r2SCAN+rVV10 predicts that ordered BaZr0.5Ti0.5S3 (P2_1/c) has a mean atomic volume of 23.5 Å³/atom.

PBE gives ZrGeO4 (P-421m) a mean atomic volume of 11.4 Å³/atom. Experimentally, ZrGeO4 (I41/a) has a volume of 10.41 Å³/atom (diffraction).

r2SCAN+rVV10 predicts that Tl2MgSiSe4 (C2/c) has a mean atomic volume of 28.0 Å³/atom.

r2SCAN predicts that Ti3Te (Pm-3m) has a mean atomic volume of 17.7 Å³/atom.

r2SCAN predicts that MoZrC2 (R-3m) has a mean atomic volume of 11.5 Å³/atom.

r2SCAN+rVV10 predicts that LiKSe (P4/nmm) has a mean atomic volume of 23.9 Å³/atom. Experiment gives it a volume of 24.62 Å³/atom (diffraction).

r2SCAN gives TlZr3C (Pm-3m) a mean atomic volume of 19.1 Å³/atom.

r2SCAN predicts that BiLiF6 (R-3) has a mean atomic volume of 13.2 Å³/atom. Experiment gives it a volume of 13.55 Å³/atom (diffraction).

r2SCAN gives 2H-WSeS (P6_3mc) a mean atomic volume of 20.3 Å³/atom.

r2SCAN predicts that CaBaSi (P4/nmm) has a mean atomic volume of 33.8 Å³/atom.

r2SCAN gives LiHg5 (P-62m) a mean atomic volume of 23.4 Å³/atom.

r2SCAN+rVV10 gives LaCsGeTe4 (P2_1) a mean atomic volume of 38.8 Å³/atom.

r2SCAN predicts that HgNa (Pm-3m) has a mean atomic volume of 24.8 Å³/atom. In the lab, HgNa (Cmcm) shows a volume of 25.26 Å³/atom (diffraction).

r2SCAN+rVV10 gives Pb5SiO4(PO4)2 (P21/m) a mean atomic volume of 14.8 Å³/atom.

r2SCAN gives Cu3Dy2CsS5 (Cmcm) a mean atomic volume of 21.1 Å³/atom. When it is measured, the volume is 21.55 Å³/atom (diffraction).

r2SCAN+rVV10 gives CuCaSb (P6_3/mmc) a mean atomic volume of 23.0 Å³/atom. In experiments on it, the volume is 23.29 Å³/atom (diffraction).

r2SCAN+rVV10 predicts that Si3Cl4F4 (P1) has a mean atomic volume of 22.2 Å³/atom.

r2SCAN+rVV10 gives MgCaSi (F-43m) a mean atomic volume of 25.3 Å³/atom. In experiments on MgCaSi (Pnma), the volume is 22.93 Å³/atom (296 K, diffraction).

r2SCAN+D4 gives CuGe2ICl2 (P-3m1) a mean atomic volume of 27.8 Å³/atom.

r2SCAN predicts that Sn2PbRh3 (P-62m) has a mean atomic volume of 19.9 Å³/atom.

r2SCAN gives Nb2BaK2O7 (I4/mmm) a mean atomic volume of 14.8 Å³/atom.

r2SCAN predicts that Sn2SiSe4 (Pc) has a mean atomic volume of 31.7 Å³/atom.

r2SCAN predicts that Rb2TaO4H (Cm) has a mean atomic volume of 14.8 Å³/atom.

r2SCAN predicts that ErMoC2 (Pnma) has a mean atomic volume of 12.7 Å³/atom.